DFT results

SnSi5C6 in #156 | SevenNet-l3i5 (machine-learned potential) | average volume per atom: 11.4 Å³/atom
Li3Ag5 in P3m1 | DFT (PBE) | average volume per atom: 17.4 Å³/atom
NaSbSe2 in #166 | DFT (r2SCAN) | average volume per atom: 25.8 Å³/atom
PtPdNi2Si4 in Pm | DFT-LDA | D(E) averaged from about 0.2 eV below to about 0.2 eV above EF: 0.251 states/eV per atom
MnCoB2 in Pmn21, +0.5% uniaxial strain along [100] | DFT-LDA | calculated bandgap energy: 0.00 eV
4H-SnS2 in #186 | PBE+D3 | E_form: -0.50 eV/atom; vs measured: SnS2 (hexagonal, P-3m1): formation enthalpy -153.6 kJ/mol (298.15 K)
Zn2Mg3O5 in #12, under biaxial strain of +1.6% in the (001) plane | PET-OMAD-S (machine-learned potential) | average volume per atom: 9.7 Å³/atom
luzonite AlGa3As4, under biaxial strain of -1.2% in the (001) plane | RPBE+D4 | calculated bandgap energy: 1.12 eV; vs measured: Ga0.75Al0.25As (alloy, F-43m): band gap 1.81 eV (film, 300 K, direct, reflectivity)
ZnSiN2 in P3m1, -0.8% uniaxial strain along [1-100] | HSE06@PBE | calculated bandgap energy: 2.22 eV
SnCdGe2O4 in #8, at the lattice parameters of MgSnGe2O4 | HSE06@PBE | calculated bandgap energy: 1.68 eV
BiFeSrBaO6 in #216, at p = 4 GPa | DFT (PBEsol) (remark: not the ground state) | unit cell dimension a: 8.103 Å | crystallographic density Dx: 7.312 g/cm³ | nearest-neighbor distance averaged over all atoms: 2.091 Å | shortest Sr–neighbor distance in the first coordination shell: 2.870 Å | longest Sr bond length in the first coordination shell: 2.870 Å | relative change in volume ΔV/V0: -2.751 %
PdCo2Si6 in P-3m1 | DFT (PBEsol) | wavenumber of the lowest-lying optical phonon at the Brillouin zone centre (negative if imaginary): 82.49 cm^-1
Ga2Al4AsPSb4 in P3m1, -2.4% biaxial strain in the (0001) plane, other dimensions held | DFT (PBE) | nearest-neighbor distance averaged over all atoms: 2.524 Å | shortest As–neighbor distance in the first coordination shell: 2.472 Å | longest As bond length in the first coordination shell: 2.513 Å
MoW2O9 in #65, under biaxial strain of -0.75% in the (001) plane | DFT (PBEsol) (remark: doubtful: the gap is so narrow that the bands may be inverted) | hole effective mass (harmonic mean over directions): 1.875 m_e
Bi2FeK4 in #20 | DFT (PBE) | net spin moment: 0.46 μB/atom
In2Ga2AlAs5 in R3m, R3m order with 14% unlike pairs | DFT (r2SCAN) | relative energy taking the R3m atomic ordering with 43% unlike-species pairs as zero: -0.757 meV atom⁻¹
Ti4ZrN5 in #12, uniaxially strained by -1% along [010] | DFT (PBEsol) | longest Ti bond length in the first coordination shell: 2.208 Å | mean transverse strain ε_trans: 0.250 %
Sn5Ge7 in #5, under biaxial strain of -1.5% in the (010) plane | MACE-MPA-0 (machine-learned potential) | ΔE vs. the undeformed cell: 1.875 meV atom⁻¹ | ⟨σ∥⟩ (tension positive): -0.774 GPa
Ti3ZrO8 in #21, sheared by +3.6% between the [100] and [010] axes | DFT (PBE) (remark: doubtful: the cells may differ in a second way, such as a distortion that only some of them made, so their differences needn't come from the stated change) | nearest-neighbor distance averaged over all atoms: 1.932 Å
GaSb | PBE0 | calculated bandgap energy: 1.38 eV; vs measured: band gap 0.81 eV (zincblende, 4 K)
rutile TiO2 | SevenNet-0 (machine-learned potential) | relative energy vs. the C2/m polymorph: 41.30 meV atom⁻¹
LaAl2B in P6222 | revTPSS | D(E) averaged from about 0.4 eV below to about 0.4 eV above EF: 0.478 states/eV per atom
double perovskite FeCrLa2O6 in #148, uniaxially strained by -3% along [1-100] | DFT (PBEsol) | calculated bandgap energy: 0.32 eV
ZnMn6GeC2 in #123 | MACE-MPA-0 (machine-learned potential) | average volume per atom: 11.5 Å³/atom